DFT results

| Compound | Space group | System | Method | Remark | Result | measured |
|---|---|---|---|---|---|---|
| ScIn3N4 | Pm-3m | +2.4% uniaxial strain along [111] | PET-MAD-S 1.6 (machine-learned potential) | - | energy difference ΔE with respect to the unstrained lattice 7.013 meV atom⁻¹; σ (uniaxial, tension positive) 7.695 GPa | - |
| Ge2STe | Cm | - | GW (G0W0@PBEsol) | - | calculated smallest direct gap 0.559 eV | - |
| In2Ga3AlSb6 | P3m1 | - | PBE | without LO-TO splitting | ω_max(Γ) 305 cm^-1 | - |
| AgNi2Sn | Pmm2 | - | r2SCAN | - | V/N 14.5 Å³/atom | - |
| Ta2NbN3 (tantalum niobium nitride) | #25 | +3% uniaxial strain along [010] | PET-OMat-S (machine-learned potential) | - | V/N 11.8 Å³/atom | - |
| Ni2Sc2N3Br3 | #187 | on the lattice of Sc2Ni2N3Cl3 | PBE | - | total magnetic moment per atom 0.14 μB/atom | - |
| ordered Mg0.5Zn0.5O | #166 | - | LDA+U | doubtful: it includes the strain energy of another functional's geometry | ΔE relative to Fmm2 -37.37 meV atom⁻¹ | - |
| fluorite-type nickel disilicide | - | - | PBEsol | - | V/N 13.1 Å³/atom | volume = 13.17 Å³/atom (diffraction) |
| CuCrS2 (copper chromium disulfide) | #160 | +1% biaxial strain in the (0001) plane | r2SCAN | - | V/N 16.6 Å³/atom | unstrained CuCrS2 (R3m): volume = 16.20 Å³/atom (4 K, diffraction) |
| PtBi2 | P31m | - | PBEsol | - | V/N 25.5 Å³/atom | PtBi2 (Pa-3): volume = 25.08 Å³/atom (diffraction) |
| Ga3Al2As4Sb | R3m | - | r2SCAN+D4 | - | m_e* 0.08 m0 | - |
| ordered CdS0.4Se0.4Te0.2 | #160 | - | LDA | - | V/N 27.1 Å³/atom | - |
| RbSnBr3 | Pm-3m | +1% biaxial strain in the (111) plane | r2SCAN | - | V/N 39.5 Å³/atom | - |
| TiO2 (titanium(IV) oxide) | #227 | - | PET-MAD-S 1.6 (machine-learned potential) | - | V/N 24.2 Å³/atom | TiO2 (P42/mnm): volume = 10.41 Å³/atom (diffraction) |
| MoSeTe | - | two-dimensional (2D) nanosheet | PBEsol | - | electron work function 4.76 eV | - |
| intermetallic HfZr2Ni3 | #38 | +2.4% uniaxial strain along [100] | PBE | - | V/N 16.7 Å³/atom | - |